With r²SCAN, we obtain for AsBInN in No. 160 a crystallographic density D_x of 5.971 g/cm3, a mean nearest-neighbour distance of 1.949 Å, a cell length a of 3.106 Å, a lattice parameter c of 42.86 Å and an average first-shell bond length around the B site of 1.812 Å.
Calculations on Ga2HfN2Nb3 in No. 156 with r²SCAN yield a crystallographic density D_x of 8.992 g/cm3, a mean nearest-neighbour distance of 2.340 Å, a cell length a of 3.131 Å, a lattice parameter c of 13.59 Å and an average distance from the Nb site to its 3 nearest neighbors of 2.179 Å.
In experiments on CoO (cubic, Fm-3m), the density is 6.43 g/cm³. With GGA-PBEsol, we obtain for cobaltous oxide in No. 36 a crystallographic density D_x of 5.938 g/cm3, a mean nearest-neighbour distance of 1.886 Å, a cell length a of 3.106 Å, a b lattice parameter of 5.090 Å, a lattice parameter c of 5.302 Å and an average distance from the Co site to its 4 nearest neighbors of 1.902 Å.
Calculations on CuGaHg2S4 in No. 82 with r²SCAN yield a crystallographic density D_x of 6.243 g/cm3, a mean nearest-neighbour distance of 2.364 Å, a cell length a of 5.666 Å and a lattice parameter c of 10.98 Å.
In the lab, YOF (phase not stated) shows a density of 5.18 g/cm³. Calculations on cubic yttrium oxide fluoride in No. 216 with r²SCAN yield a crystallographic density D_x of 5.277 g/cm3, a mean nearest-neighbour distance of 2.331 Å, a cell length a of 5.383 Å and an average distance from the Y site to its 8 nearest neighbors of 2.331 Å.
In experiments on AlPt (P213), the density is 12.8 g/cm³ (X-ray). Calculations on AlPt in No. 123 with r²SCAN yield a crystallographic density D_x of 12.79 g/cm3, a mean nearest-neighbour distance of 2.656 Å, a cell length a of 3.051 Å, a lattice parameter c of 3.098 Å and an average distance from the Al site to its 12 nearest neighbors of 2.787 Å.
Calculations on Sn3Te8Ti in No. 10 with rVV10 yield a crystallographic density D_x of 6.109 g/cm3, a mean nearest-neighbour distance of 2.970 Å, a cell length a of 6.050 Å, a b lattice parameter of 4.223 Å, a lattice parameter c of 15.18 Å and a cell angle beta (conventional cell) of 93.16 deg.
With HSE06, we obtain for ordered CuGa0.5Al0.5SeS in No. 1 a crystallographic density D_x of 4.545 g/cm3, a mean nearest-neighbour distance of 2.318 Å, a cell length a of 5.498 Å, a b lattice parameter of 5.500 Å, a lattice parameter c of 6.615 Å and a Se–neighbour distance averaged over the 4 closest atoms of 2.430 Å.
Calculations on SrKTlO2 in C2/m with rVV10 yield a crystallographic density D_x of 5.666 g/cm3, a mean nearest-neighbour distance of 2.513 Å, a cell length a of 18.74 Å, a b lattice parameter of 3.687 Å, a lattice parameter c of 6.332 Å and a cell angle beta (conventional cell) of 103.3 deg.
With r²SCAN, we obtain for ordered Zr0.5Ti0.5S2 in No. 74 a crystallographic density D_x of 3.391 g/cm3, a mean nearest-neighbour distance of 2.464 Å, a cell length a of 7.004 Å, a b lattice parameter of 7.371 Å, a lattice parameter c of 10.14 Å and a Ti–neighbour distance averaged over the 6 closest atoms of 2.446 Å.
Calculations on Ge3S2Se2Sn3Te2 in No. 8 with GGA-PBEsol yield a crystallographic density D_x of 5.874 g/cm3, a mean nearest-neighbour distance of 2.729 Å, a b lattice parameter of 4.097 Å, a lattice parameter c of 8.268 Å, a Se–neighbour distance averaged over the 3 closest atoms of 2.774 Å and a S–neighbour distance averaged over the 3 closest atoms of 2.736 Å.
Experimentally, LiAlSi (F-43m) has a = 5.931 Å (diffraction). Calculations on LiAlSi in F-43m with GGA-PBEsol yield a crystallographic density D_x of 2.006 g/cm3, a mean nearest-neighbour distance of 2.555 Å, a cell length a of 5.900 Å and an average distance from the Si site to its 8 nearest neighbors of 2.555 Å.
With r²SCAN, we obtain for AuScS2 in R-3m a crystallographic density D_x of 5.587 g/cm3, a mean nearest-neighbour distance of 2.361 Å, a cell length a of 3.792 Å, a lattice parameter c of 21.92 Å and an average distance from the Sc site to its 6 nearest neighbors of 2.580 Å.
With r²SCAN, we obtain for zinc metagermanate in No. 38 a crystallographic density D_x of 4.329 g/cm3, a mean nearest-neighbour distance of 1.801 Å, a cell length a of 3.012 Å, a b lattice parameter of 5.580 Å, a lattice parameter c of 8.490 Å and a closest interatomic contact involving zinc of 2.013 Å.
In the lab, IrAsS (pyrite type, Pa-3) shows a density of 10.23 g/cm³ (298 K, X-ray density). With r²SCAN, we obtain for irarsite (IrAsS) in P213 a crystallographic density D_x of 10.13 g/cm3, a mean nearest-neighbour distance of 2.348 Å, a cell length a of 5.811 Å and an average distance from the As site to its 4 nearest neighbors of 2.409 Å.
Calculations on As2Hg3P3Sb in No. 8 with rVV10 yield a crystallographic density D_x of 6.529 g/cm3, a mean nearest-neighbour distance of 2.784 Å, a cell length a of 6.199 Å, a b lattice parameter of 10.74 Å, a lattice parameter c of 7.670 Å and a cell angle beta (conventional cell) of 105.7 deg.